Calculations on Bi8Se3P (P3m1) with r2SCAN+D3(BJ) yield a formation energy of -0.06 eV per atom.
Calculations on cubic perovskite strontium titanium trioxide (+1% biaxial strain in the (001) plane) with PBEsol yield a theoretical band-gap energy of 1.72 eV. Measurements on unstrained SrTiO3 (Pm-3m) find a band gap of 3.2 eV (298 K).
Calculations on Co2RuNi (P-6m2) with MACE-MPA-0 (machine-learned potential) (remark: not the ground state) yield a single-crystal elastic constant C44 of 95.43 GPa, a Hill-averaged Poisson ratio of 0.283, a polycrystalline longitudinal sound velocity of 6.071 km s⁻¹, a polycrystalline transverse sound velocity of 3.341 km s⁻¹ and a Debye temperature derived from elastic moduli of 486.6 K.
Calculations on Ge3Si (P-3m1) (+1% biaxial strain in the (11-20) plane) with LDA yield a (11-20) out-of-plane strain of -0.480 %.
Calculations on Tl2CdSnTe4 (I-42m) (-0.75% uniaxial strain along [110]) with PBE yield a unit-cell parameter a of 8.667 Å, a c lattice constant of 7.320 Å, a calculated density of 6.947 g/cc, an avg. NN distance rNN of 3.031 Å, a shortest Tl nearest-neighbour distance of 3.632 Å and a maximum first-shell Tl–neighbour separation r_max of 3.724 Å. Experiment gives unstrained Tl2CdSnTe4 (I-42m) a = 8.425, c = 7.217 Å (175 K, diffraction).
Calculations on ZnIn2Se4 (I-4) (+0.75% biaxial strain in the (001) plane) with PBEsol (remark: without LO-TO splitting) yield a maximum zone-center phonon frequency (no LO-TO splitting) of 213 cm^-1.
With PBE, we obtain for Sc3AlO6 (Cm) a theoretical direct band gap of 3.829 eV.
Calculations on ordered ReS1.5Se0.5 (P3m1) with optB88-vdW yield a formation energy of -0.39 eV per atom.
With MS2, we obtain for ZrTaGe2 (Pmm2) (at 5 GPa) a mean atomic volume of 17.1 Å3/atom.
With MACE-MPA-0 (machine-learned potential), we obtain for NiRu2Co (P-6m2) a single-crystal elastic constant C44 of 114.0 GPa, a Hill-averaged Poisson ratio of 0.288, a polycrystalline longitudinal sound velocity of 6.265 km s⁻¹, a polycrystalline transverse sound velocity of 3.419 km s⁻¹ and a Debye temperature derived from elastic moduli of 489.0 K.
With PBEsol, we obtain for La3Sc3Tl2C2 (P-4m2) a mean atomic volume of 22.7 Å3/atom.
Calculations on Hf3S4Se2 (Cm) (-0.5% biaxial strain in the (010) plane) with PBE+D3(BJ) (remark: doubtful) yield an effective mass of electrons of 0.50 m_e.
Calculations on Ca5Ga2As6 (Pbam) (+2.4% biaxial strain in the (100) plane) with PBEsol yield an energy relative to the unstrained structure of 9.946 meV per atom and a ⟨σ∥⟩ (tension positive) of 2.805 GPa.
Calculations on a two-dimensional crystal of ordered InTe0.25Se0.25S0.5 with HSE06@PBE (remark: doubtful) yield an E_vac − E_CBM of 4.03 eV.
Calculations on Sc2YN3 (C2/m) with PBEsol yield a density of states within about 0.4 eV of the Fermi energy of 0.043 states/eV per atom.
With MACE-MPA-0 (machine-learned potential), we obtain for L12 Ni3Au a lowest optical phonon frequency at Γ (imaginary shown as negative) of 121.8 cm^-1.